Computed values

Ag2SnCl6 (P4/mnc) by DFT (PBE) → volume per atom 29.8 Å^3/atom
CdZn₃Se₃Te (Cm, no. 8), under uniaxial strain of -3.6% in the [010] direction by MACE-MPA-0 (machine-learned potential) → volume per atom 26.4 Å^3/atom
pyrite-type MgTe₂, (111) plane strained biaxially by -1.5% by DFT (PBE) → volume per atom 29.3 Å^3/atom [observed: unstrained MgTe2 (Pa-3): volume = 28.89 Å³/atom (diffraction)]
MgCdTe₂ (I-42d, no. 122) by MACE-MPA-0 (machine-learned potential) → volume per atom 35.7 Å^3/atom
monoclinic LiYO₂, under uniaxial strain of -2.4% in the [010] direction by DFT (PBEsol) → volume per atom 12.7 Å^3/atom [observed: unstrained LiYO2 (P21/c): volume = 12.87 Å³/atom (diffraction)]
W₃MoS₈ (P-6m2, no. 187), under uniaxial strain of +0.5% in the [1-100] direction by PBE+D3(BJ) → volume per atom 17.5 Å^3/atom
Ba₂BiTaO₆ (P4/mmm, no. 123) by DFT-LDA → volume per atom 15.3 Å^3/atom
SiGe (Pmma, no. 51), (001) plane strained biaxially by +1% by DFT (PBEsol) → volume per atom 21.7 Å^3/atom
wurtzite HgTe, optimized starting from the Cmc2_1 phase by MACE-MPA-0 (machine-learned potential) → volume per atom 37.1 Å^3/atom [observed: HgTe (F-43m): volume = 33.50 Å³/atom (diffraction)]
cubic antiperovskite Ca₃SbN by DFT (PBEsol) → volume per atom 22.1 Å^3/atom [observed: volume = 22.87 Å³/atom (diffraction)]
Ge₇Si (C2/m, no. 12), (001) plane strained biaxially by +0.5% by GFN1-xTB (tight binding) → volume per atom 24.2 Å^3/atom
Zn₂SSe (P3m1, no. 156), (0001) plane strained biaxially by +2% by MACE-MPA-0 (machine-learned potential) → volume per atom 22.6 Å^3/atom
Ni₂AgSn (F-43m, no. 216) by RPBE → volume per atom 15.8 Å^3/atom
TiSiO₄ (P2₁/c, no. 14) by rigid-ion Morse (force field) → volume per atom 9.4 Å^3/atom
LiHgH2 (P4/mmm), at 10 GPa by DFT-LDA → volume per atom 9.8 Å^3/atom
Cd2SeTe (P-4m2) by Stillinger-Weber (force field) → volume per atom 30.7 Å^3/atom
Fe3RhN (Pm-3m) by DFT-LDA → volume per atom 10.2 Å^3/atom
AlGaV₂Se₈ (C2, no. 5), (001) plane strained biaxially by -0.75% by DFT (PBEsol) → volume per atom 24.9 Å^3/atom
Ni₃Fe₃Sn₂ (P-6m2, no. 187) by vdW-DF-C09 → volume per atom 13.0 Å^3/atom
Ga₅As₄Sb (I-4m2, no. 119) by GFN1-xTB (tight binding) → volume per atom 25.1 Å^3/atom
Ti₃SnO₈ (Immm, no. 71) by rigid-ion Morse (force field) → volume per atom 10.8 Å^3/atom
Pb3SnTe4 (Cmmm) by DFT (PBEsol) → volume per atom 32.9 Å^3/atom
L12 PdAu3 (Pm-3m), -3% uniaxial strain along [001] by DFT (PBEsol) → volume per atom 16.3 Å^3/atom
BiScO₃ (R3m, no. 160) by MACE-MPA-0 (machine-learned potential) → volume per atom 15.3 Å^3/atom [observed: BiScO3 (C2): volume = 13.73 Å³/atom (diffraction)]